{"formula": "Sn2CdPbS4", "sg": "C2/m, no. 12", "xc": "PET-OMat-S (machine-learned potential)", "volume [Å³ per atom]": 25}
{"formula": "SrSi2", "sg": "P4/nmm, no. 129", "xc": "DFT-PBEsol", "volume [Å³ per atom]": 23, "measured": "SrSi2 (P4332): volume = 23.04 Å³/atom (diffraction)"}
{"formula": "ScTlSSe", "sg": "P-6m2", "xc": "r²SCAN+rVV10", "volume [Å³ per atom]": 24}
{"formula": "Cd2GeSiAs2P2", "sg": "C2, no. 5", "xc": "DFT (r2SCAN)", "volume [Å³ per atom]": 23}
{"formula": "NiCu3La6", "sg": "Amm2, no. 38", "xc": "DFT (r2SCAN)", "volume [Å³ per atom]": 27}
{"formula": "Ga2MgAs2O7", "sg": "R32, no. 155", "xc": "hybrid DFT (HSE06)", "volume [Å³ per atom]": 14}
{"formula": "stannite-type ZnCu2GeTe4", "case": "-0.75% uniaxial strain along [100]", "xc": "DFT-PBEsol", "volume [Å³ per atom]": 27}
{"formula": "CrGeF6", "sg": "R-3, no. 148", "xc": "DFT-PBEsol", "volume [Å³ per atom]": 13}